Calculated properties

PBE0 run on Bi₂MgSrNa₂ in P-4m2, tetragonal finished: average volume per atom = 35 Å3/atom
optB88-vdW run on SnSe₂ (stannic selenide) in P-4m2, tetragonal finished: average volume per atom = 32 Å3/atom; vs experiment: SnSe2 (P-3m1): volume = 25.73 Å³/atom (diffraction)
SevenNet-0+D3(BJ) (machine-learned potential) run on Sr₂Ta₂O₇ (strontium pyrotantalate) in Cmcm, orthorhombic, at a pressure of 15 GPa finished: average volume per atom = 13 Å3/atom; vs experiment: Sr2Ta2O7 (Cmc21) at ambient pressure: volume = 13.84 Å³/atom (diffraction)
MACE-MPA-0 (machine-learned potential) run on Rb2MgGeTe4 in I-42m, +0.8% biaxial strain in the (100) plane finished: average volume per atom = 38 Å3/atom
rigid-ion Morse (force field) run on ordered Mg₀.₅Zn₀.₅O in Pmmn, orthorhombic finished: average volume per atom = 9 Å3/atom
LDA run on Al₄GaN₂As₃ in R3m, rhombohedral, (0001) biaxial strain, ε = +1.5% finished: average volume per atom = 17 Å3/atom
r²SCAN+rVV10 run on Pb₂Tl₂S₃ in C2/m, monoclinic, (001) biaxial strain, ε = +2% finished: average volume per atom = 28 Å3/atom
HSE06+D3(BJ) run on AlAgSSe in Pm, monoclinic finished: average volume per atom = 22 Å3/atom